Simulation summary

Q: What does r2SCAN+rVV10 give for PbAt2 (P63mc, No. 186) ([11-20] axis strained uniaxially by +1.2%) (remark: without LO-TO splitting)?
A: The highest zone-center phonon is 110 cm-1.

Task: estimate the PBEsol result for Sc3CuGa2AlGe2 (Amm2, No. 38) (remark: without LO-TO splitting).
Answer: highest zone-center phonon 314 cm-1

Task: estimate the PBEsol result for MgZnIn4O8 (F-43m, No. 216) ([111] axis strained uniaxially by -2.25%) (remark: without LO-TO splitting).
Answer: highest zone-center phonon 587 cm-1

Task: estimate the GFN1-xTB (tight binding) result for ordered Sn0.5Si0.125Ge0.375 (Cm, No. 8) ([001] axis strained uniaxially by -0.5%) (remark: without LO-TO splitting).
Answer: highest zone-center phonon 369 cm-1

Task: estimate the CHGNet 0.3.0+D3(BJ) (machine-learned potential) result for SrBi2O4 (R-3m) (+4.5% uniaxial strain along [11-20]) (remark: without LO-TO splitting).
Answer: highest zone-center phonon 632 cm-1

Q: What does PBEsol give for Hf3VAl2C2 (P3m1, No. 156) (remark: without LO-TO splitting)?
A: The highest zone-center phonon is 632 cm-1.

Q: What does SevenNet-0 (machine-learned potential) give for NbMo (Amm2, No. 38) (remark: without LO-TO splitting)?
A: The highest zone-center phonon is 196 cm-1.

Task: estimate the r2SCAN result for LaZrCo2Si2 (P-3m1) (-1% biaxial strain in the (0001) plane) (remark: without LO-TO splitting).
Answer: highest zone-center phonon 329 cm-1

Q: What does HSE06 give for NbPt2 (I4/mmm) (remark: without LO-TO splitting)?
A: The highest zone-center phonon is 177 cm-1.

Q: What does PBEsol+SOC give for γ-CuBr (F-43m) (remark: without LO-TO splitting)?
A: The highest zone-center phonon is 144 cm-1.
As measured, it has a highest zone-centre phonon of 138 cm⁻¹ (single crystal, 80 K, Raman).

Task: estimate the r2SCAN result for InGa3Al2Sb6 (P3m1, No. 156) (remark: without LO-TO splitting).
Answer: highest zone-center phonon 324 cm-1

Task: estimate the PBEsol result for YZrBi (I4/mmm, No. 139) (using the ScZrBi cell parameters) (remark: without LO-TO splitting).
Answer: highest zone-center phonon 222 cm-1

Q: What does r2SCAN give for Cd2Zn3S2Se3 (Imm2, No. 44) ((001) in-plane biaxial strain of +1%) (remark: without LO-TO splitting)?
A: The highest zone-center phonon is 295 cm-1.

Q: What does PBEsol give for geikielite (magnesium titanate) (R-3, No. 148) ([1-100] axis strained uniaxially by -1.2%) (remark: without LO-TO splitting)?
A: The highest zone-center phonon is 707 cm-1.
In experiments on unstrained MgTiO3 (R-3), the highest zone-centre phonon is 714 cm⁻¹ (powder, 293 K, Raman spectroscopy).

Q: What does r2SCAN give for Ti3Si5C8 (P3m1) (remark: without LO-TO splitting)?
A: The highest zone-center phonon is 881 cm-1.

Q: What does r2SCAN give for Mg5CdZn4Sn2 (I4/mmm, No. 139) (remark: without LO-TO splitting)?
A: The highest zone-center phonon is 247 cm-1.

Task: estimate the SevenNet-0 (machine-learned potential) result for SrZnIn2Sn (I4mm, No. 107) (remark: without LO-TO splitting).
Answer: highest zone-center phonon 157 cm-1

Q: What does HSE06 give for HfV2C2 (R-3m, No. 166) (remark: without LO-TO splitting)?
A: The highest zone-center phonon is 653 cm-1.

Q: What does r2SCAN give for LiMgBO3 (P-1) (remark: without LO-TO splitting)?
A: The highest zone-center phonon is 1272 cm-1.

Task: estimate the r2SCAN result for MgTe (Fm-3m) (+1.5% biaxial strain in the (111) plane) (remark: without LO-TO splitting).
Answer: highest zone-center phonon 133 cm-1
Experiment gives unstrained MgTe (phase not stated) a zone-centre TO phonon of 235 cm⁻¹ (300 K, Raman spectroscopy).

Q: What does r2SCAN give for AgTl3As2Se2 (P-4m2) (remark: without LO-TO splitting)?
A: The highest zone-center phonon is 183 cm-1.

Task: estimate the r2SCAN result for VNb5 (Cmmm, No. 65) (at 7.5 GPa) (remark: without LO-TO splitting).
Answer: highest zone-center phonon 243 cm-1

Q: What does PBEsol give for Y3Au2In (P4/mmm, No. 123) ((100) in-plane biaxial strain of +1%) (remark: without LO-TO splitting)?
A: The highest zone-center phonon is 165 cm-1.

Q: What does HSE06 give for TaZnGe2 (P4/nmm, No. 129) (remark: without LO-TO splitting)?
A: The highest zone-center phonon is 248 cm-1.

Task: estimate the HSE06 result for chalcopyrite CuAlSe2 (I-42d) (remark: without LO-TO splitting).
Answer: highest zone-center phonon 370 cm-1

Q: What does HSE06 give for ScIrCoAl (F-43m, No. 216) (remark: without LO-TO splitting)?
A: The highest zone-center phonon is 331 cm-1.

Q: What does SevenNet-0 (machine-learned potential) give for CsKTl2Pb2 (P4mm, No. 99) (remark: without LO-TO splitting)?
A: The highest zone-center phonon is 67 cm-1.

Q: What does r2SCAN+D3(BJ) give for LaH2I (R-3m) (+1.5% shear strain between [11-20] and [1-100]) (remark: without LO-TO splitting)?
A: The highest zone-center phonon is 1050 cm-1.

Task: estimate the GFN1-xTB (tight binding) result for WMoS3Se (P3m1, No. 156) (remark: doubtful: it relaxed to a cell whose proportions differ from the given one's by over 8%; without LO-TO splitting).
Answer: highest zone-center phonon 421 cm-1

Task: estimate the LDA result for hexagonal diamond Si (P63/mmc) (-2% biaxial strain in the (11-20) plane) (remark: without LO-TO splitting).
Answer: highest zone-center phonon 520 cm-1
As measured, unstrained Si (4-layer polytype, P63/mmc) has a highest zone-centre phonon of 516 cm⁻¹ (powder, Raman at room temperature).

Task: estimate the PBEsol+D3 result for HgTe (F-43m) (+2% uniaxial strain along [111]) (remark: without LO-TO splitting).
Answer: highest zone-center phonon 116 cm-1
In experiments on HgTe (zinc blende, F-43m), the highest zone-centre phonon is 116 cm⁻¹ (film, 1.5 K, resonant Raman scattering).

Task: estimate the HSEsol+SOC result for ordered Mg0.5Zn0.5Te (I-42d, No. 122) ((110) in-plane biaxial strain of -1%) (remark: without LO-TO splitting).
Answer: highest zone-center phonon 265 cm-1